First-principles data

Compound  Space group  System  Functional  a [Å]  Lattice parameter c [Å]  ρ [g/cm3]  Mean distance to the closest neighbouring atom [Å]  observed
hexagonal Ni2In  P63/mmc  at 6 GPa  DFT (PBE)  4.266  5.179  9.450  2.505  Ni2In (P63/mmc) at ambient pressure: a = 4.189, c = 5.123 Å (diffraction)